DFT results

compound	symmetry	theory	remark	result	measured
monoclinic Cu4CoBr6F	#8	DFT-r2SCAN	-	mean spins with what they induce (Co) 2 μB	-
tetragonal TiNb7	#139	DFT-r2SCAN	metallic, and in good metals electrons carry most of the heat	bulk over shear modulus 8.51; longitudinal sound speed 4.85 km/s; transverse sound speed 1.55 km/s; mean sound speed 1.76 km/s; Debye temperature 200 K; minimum lattice thermal conductivity 0.65 W/(m K)	-
monoclinic Bi2MgRhO6	#14	DFT-r2SCAN	-	electrons per atom (filled shells, O 2p) 5.0; band centre from the Fermi level (filled shells, O 2p) -3.66 eV	-
tetragonal Pt2AuAl	#123	DFT-r2SCAN	-	mean Bader basin volume (Pt) 18.9 Å³; mean Bader basin volume (Au) 17.4 Å³; mean Bader basin volume (Al) 5.9 Å³	-
rhombohedral KLiGa2Br8	#148	DFT-HSE06	-	theoretical band gap 4.76 eV	-
orthorhombic RbCuUS3	#63	DFT-r2SCAN	-	volume 25.3 Å³ per atom	volume 24.64 Å³/atom (153 K, diffraction)
ThSnI6	P-31c	r2SCAN+rVV10	-	volume 43.4 Å³ per atom	-
orthorhombic MnNiAu	#63	DFT-r2SCAN	-	log moment slope with log volume 0.40; hydrostatic bulk modulus 146 GPa	-